Simulation summary

DFT (r2SCAN) predicts that AgGaSn (space group R3m) has a V/N of 21.2 Å3/atom. DFT (PBEsol) gives β-cristobalite SiO2 (space group I-42d) (+2% uniaxial strain along [001]) a cell length a of 4.970 Å, a lattice parameter c of 7.500 Å, a ρ of 2.155 g/cm^3, a nearest-neighbor distance averaged over all atoms of 1.622 Å, a minimum first-shell coordination distance d_min of O of 1.622 Å and a longest O bond length in the first coordination shell of 1.622 Å. Experimentally, unstrained SiO2 (amorphous, quartz glass) has a density of 2210 kg/m³ (293 K). Experimentally, unstrained SiO2 (β-cristobalite, I-42d) has a = 5.07, c = 7.17 Å. DFT (LDA) predicts that Li2CuSn (space group F-43m) has a V/N of 14.4 Å3/atom. In experiments on it, the volume is 15.49 Å³/atom (diffraction). DFT (PBEsol) predicts that InAl2As3 (space group Imm2) (lattice parameters set to GaAl2As3 values) has a calculated minimum direct band gap of 1.321 eV. DFT (PBEsol) predicts that titanium monoboride (space group Pnma) has a ρ of 4.686 g/cm^3, a nearest-neighbor distance averaged over all atoms of 2.069 Å, a cell length a of 6.057 Å, a lattice parameter b of 3.034 Å, a lattice parameter c of 4.527 Å and an average B-site bond length (9 nearest neighbors) of 2.242 Å. As measured, it has a density of 4.5 g/cm³ and a = 6.12, b = 3.06, c = 4.56 Å (diffraction, on the paper's own axes). DFT (LDA) gives chalcopyrite copper gallium telluride an average electron effective mass of 0.04 m_0. WC gives InBPSb (space group R3m) (-1.5% biaxial strain in the (0001) plane) (remark: doubtful: the gap is so narrow that the bands may be inverted) an average electron effective mass of 0.31 m_0. PET-OMAD-S (machine-learned potential) predicts that TaRuN (space group P4/nmm) has a V/N of 11.8 Å3/atom. DFT (PBE) predicts that 3C-silicon carbide (space group F-43m) (at a pressure of 8 GPa) (remark: without LO-TO splitting) has a top zone-centre optical mode of 806 1/cm. When SiC (3C (zinc blende), F-43m) at ambient pressure is measured, the highest zone-centre phonon is 797.5 cm⁻¹ (292 K, FTIR reflectance). DFT (PBEsol) gives NaCl-type strontium sulfide a Poisson's ratio from the Hill-averaged bulk and shear moduli of 0.233, a vL (polycrystal) of 5.160 km/s, a transverse wave speed cT in a polycrystalline solid of 3.044 km/s and a θD from elastic constants of 336.6 K. DFT (r2SCAN) gives trinickel silicide (space group Pm-3m) (at a pressure of 1.5 GPa) an average vF of 1.722 10⁵ m/s, an intraband plasma frequency ωp (isotropic average) of 1.982 eV and a product of resistivity and electron mean free path, averaged over directions of 22.63 10⁻¹⁶ Ω m². DFT (PBEsol) predicts that B2 PdCu (-1% uniaxial strain parallel to [110]) has an average vF of 3.675 10⁵ m/s, an intraband plasma frequency ωp (isotropic average) of 6.018 eV, a product of resistivity and electron mean free path, averaged over directions of 8.407 10⁻¹⁶ Ω m², an E_strained − E_unstrained of 0.521 meV atom⁻¹ and a stress along the uniaxial loading direction (positive for tension) of -1.202 GPa. PET-MAD-S 1.6 (machine-learned potential) gives YScAl2N4 (space group R-3m) an elastic modulus C44 of 131.3 GPa, a Poisson's ratio from the Hill-averaged bulk and shear moduli of 0.228, a vL (polycrystal) of 8.918 km/s, a transverse wave speed cT in a polycrystalline solid of 5.296 km/s and a θD from elastic constants of 795.8 K. vdW-DF-cx predicts that antifluorite lithium selenide (at a pressure of 2 GPa) has a harmonic average of the effective mass of holes over crystal directions of 0.576 m_0. DFT (PBEsol) gives Ta2W3 (space group R-3m) a bulk resistivity × MFP, c direction of 12.09 10⁻¹⁶ Ω m². DFT (LDA) gives Mg2Zn (space group Fm-3m) a formation energy of 0.04 eV atom⁻¹. DFT (PBEsol) gives titanium nitride (+1.6% uniaxial strain parallel to [111]) a D(E) averaged from about 0.2 eV below to about 0.2 eV above EF of 0.406 states/eV per atom, an average vF of 7.252 10⁵ m/s, an intraband plasma frequency ωp (isotropic average) of 7.838 eV, an intraband plasma frequency ωp (E ∥ ab) of 7.916 eV, an intraband plasma energy for polarisation parallel to the c axis of 7.680 eV and a product of resistivity and electron mean free path, averaged over directions of 6.003 10⁻¹⁶ Ω m². In the lab, unstrained TiN (Fm-3m) shows a plasma energy of 7 eV. LAK predicts that A15 V3Ir has a V/N of 13.8 Å3/atom. As measured, it has a volume of 13.70 Å³/atom (diffraction). DFT (PBE) predicts that hexagonal close-packed magnesium has a V/N of 22.8 Å3/atom. Experimentally, it has a volume of 23.79 Å³/atom (diffraction). DFT (PBE) predicts that O3-NaCoO2 (space group R-3m) (+1% biaxial strain in the (0001) plane) (remark: doubtful) has a harmonic average of the effective mass of holes over crystal directions of 3.695 m_0. GW (G0W0@PBE) gives GaYN2 (space group P-4m2) a calculated minimum direct band gap of 2.604 eV. DFT (PBE) predicts that MoSi2-type TaNi2 (+1% uniaxial strain parallel to [110]) has a calculated band gap of 0.00 eV. PBE+rVV10L gives B2 TiRu (space group Pm-3m) a V/N of 14.5 Å3/atom. Measurements on it find a volume of 14.47 Å³/atom (diffraction). PET-OMAD-S (machine-learned potential) gives matlockite-type BaFI a V/N of 28.0 Å3/atom. As measured, it has a volume of 28.74 Å³/atom (diffraction).